Computed values

| crystal | symmetry | system | theory | remark | highest-frequency Γ mode without LO–TO splitting [cm-1] | experiment |
|---|---|---|---|---|---|---|
| tetragonal Hg2STe | P4/mmm | - | CHGNet 0.3.0 (machine-learned potential) | doubtful: it relaxed to a cell whose proportions differ from the given one's by over 8%; without LO-TO splitting | 197 | - |
| orthorhombic ZnMgF4 | Cmmm | shear strain of +4.5% between the [010] and [001] directions | DFT (PBE) | without LO-TO splitting | 493 | - |
| rhombohedral Al2PAs | R3m | +3% strain along [0001], no Poisson relaxation | DFT (PBEsol) | without LO-TO splitting | 399 | - |
| WO3 | Pm-3m | - | DFT (PBEsol) | without LO-TO splitting | 582 | - |
| rutile TiO2 | P42/mnm | +1% biaxial strain in the (001) plane, other dimensions held | AM05 | without LO-TO splitting | 764 | unstrained TiO2 (rutile, P42/mnm): highest zone-centre phonon 826 cm⁻¹ (Raman-active B2g mode) |
| wurtzite InN | P63mc | +1.2% shear strain between [0001] and [1-100] | DFT (PBEsol) | without LO-TO splitting | 560 | InN (F-43m): highest zone-centre phonon 457 cm⁻¹ (film, Raman scattering) |
| tetragonal AlIn5As6 | P-4m2 | - | PET-MAD-S 1.6 (machine-learned potential) | without LO-TO splitting | 350 | - |
| orthorhombic Sn3Ge5C2 | Imm2 | - | MACE-MPA-0 (machine-learned potential) | without LO-TO splitting | 424 | - |